Calculated properties

compound & symmetry & lab value & method & cell volume per atom [Å³ per atom] \\
\hline
(Br$_{2}$)(NH$_{3}$)$_{2}$ & C2/m & - & r2SCAN+D4 & 13 \\
NiCoFe$_{4}$O$_{8}$ & R3m & - & r2SCAN+U & 11 \\
Rb3GdCl6 & R-3c & - & r2SCAN+rVV10 & 34 \\
CsCuFe$_{2}$S$_{4}$ & Cm & - & r²SCAN & 28 \\
Na$_{2}$NiMnF$_{6}$ & P2$_{1}$/c & - & PBE & 12 \\
Li$_{4}$Ni$_{3}$F$_{12}$ & R-3 & - & r2SCAN+U & 10 \\
Cs$_{2}$AlCrF$_{6}$ & Fm-3m & - & r2SCAN+U & 16 \\
Ni$_{3}$Zn & Pm-3m & - & r²SCAN & 11 \\
RbBeP & Pnma & - & r2SCAN+rVV10 & 24 \\
CsKPd & P6$_{3}$/mmc & - & r²SCAN & 37 \\
CsGe$_{2}$ & P6$_{3}$/mmc & - & r²SCAN & 31 \\
CoTeO$_{4}$ & I4$_{1}$md & - & r2SCAN+U+rVV10 & 11 \\
ThNiSb & P-62m & - & r²SCAN & 23 \\
potassium tetrafluoroferrate(III) (KFeF$_{4}$) & P-6m2 & KFeF4 (Pmn21): volume 15.11 Å³/atom (diffraction) & r2SCAN+U & 23 \\
MgCu2 & Fd-3m & volume 14.42 Å³/atom (diffraction) & r²SCAN & 14 \\
Ba$_{2}$Ir$_{3}$In & R-3m & - & r²SCAN & 22 \\